DFT results

ZrPdAl (Imma, #74) / EAM (force field) / volume 18.1 Å³/atom
ScRhGe (P-62m), -0.8% uniaxial strain along [11-20] / HISS / volume 16.1 Å³/atom
HfTe₃ (P4/nmm, #129) / MACE-MPA-0 (machine-learned potential) / volume 29.7 Å³/atom
Cs2AuBi (Cmcm), +1.5% biaxial strain in the (001) plane / DFT (r2SCAN) / volume 45.4 Å³/atom
Sn₃Si₂ (R3̄m, #166), (0001) in-plane biaxial strain of -2% / DFT (PBEsol) / volume 27.6 Å³/atom
Fe₂Ni₉Ge (P4/mmm, #123) / r2SCAN+rVV10 / volume 10.8 Å³/atom
LaY₂O₄ (Cmcm, #63), (001) in-plane biaxial strain of +1.5% / DFT (r2SCAN) / volume 15.1 Å³/atom
SrCrF₆ (R3̄m, #166) / MACE-MPA-0 (machine-learned potential) / volume 13.7 Å³/atom; vs measured: volume = 12.52 Å³/atom (diffraction)
PbNi₂Br₆ (P3̄1m, #162) / rVV10 / volume 28.2 Å³/atom
Zr₃Ru₃Si₂Ge (P6̄2m, #189), P6̄2m site ordering, fraction of unlike pairs = 50% / DFT (r2SCAN) / volume 16.2 Å³/atom
CdZn₄S₂Se₃ (R3m, #160), (0001) in-plane biaxial strain of +2.4% / Stillinger-Weber (force field) / volume 23.3 Å³/atom
Sc₂Ti₂MoAl₃ (I4̄m2, #119) / PET-OMat-S (machine-learned potential) / volume 17.5 Å³/atom
In4AlAsSb4 (R3m) / TM / volume 32.0 Å³/atom
AgIn₅ (I4/mcm, #140), external pressure of 1 GPa / DFT (PBEsol) / volume 23.8 Å³/atom
MoCd₁₂ (Im3̄, #204) / DFT (r2SCAN) / volume 21.6 Å³/atom
Hg₂Cd₂S₂TeSe (Cm, #8), ordered variant in Cm / DFT (r2SCAN) / volume 28.9 Å³/atom
Ga₂AlB₂As₅ (R3m, #160), R3m site ordering, fraction of unlike pairs = 30% / DFT (PBEsol) / volume 19.0 Å³/atom
Y5Ga3N8 (C222) / PET-OMat-S (machine-learned potential) / volume 13.2 Å³/atom
Pt₅S₈Se₂ (P3̄m1, #164), external pressure of 0.5 GPa / SevenNet-0+D3(BJ) (machine-learned potential) / volume 17.9 Å³/atom
FeSn₄ (P4/mcc, #124) / DFT (PBEsol) / volume 22.0 Å³/atom
Sc₄SiGe₃ (P1̄, #2), P1̄ site ordering, fraction of unlike pairs = 50% / PET-OMAD-S (machine-learned potential) / volume 18.3 Å³/atom
Rb₂NaTa₃Se₉ (P3̄m1, #164) / SevenNet-0 (machine-learned potential) / volume 27.2 Å³/atom
Co₂AgCu₂ (I4mm, #107) / DFT (r2SCAN) / volume 12.5 Å³/atom
Sn₂GeSiP₄ (I4̄, #82) / SevenNet-l3i5 (machine-learned potential) (remark: doubtful: it relaxed to a cell whose proportions differ from the given one's by over 8%) / volume 24.2 Å³/atom